| Crystal | Space group | Theory | Volume [Å³ per atom] | observed |
|---|---|---|---|---|
| Ag2PdO2 | Immm | r²SCAN | 13.6 | volume = 13.56 Å³/atom (diffraction) |
| rock-salt rubidium fluoride | - | PBE+D3(BJ) | 23.0 | volume = 22.43 Å³/atom (diffraction) |
| zinc-blende gallium(III) antimonide | F-43m | PET-OMat-S (machine-learned potential) | 30.0 | - |
| ferroelectric lithium metatantalate | R3c | GGA-PBE | 10.8 | volume = 10.56 Å³/atom (diffraction) |
| Ni2B (dinickel boride) | I4/mcm | GGA-PBE | 8.8 | volume = 8.82 Å³/atom (diffraction) |
| CdSiNSb | P3m1 | r²SCAN | 21.2 | - |
| Th3B2C3 | P2/m | GGA-PBEsol | 15.4 | - |
| LaZn2Pt3 | Cmmm | SevenNet-l3i5 (machine-learned potential) | 18.7 | - |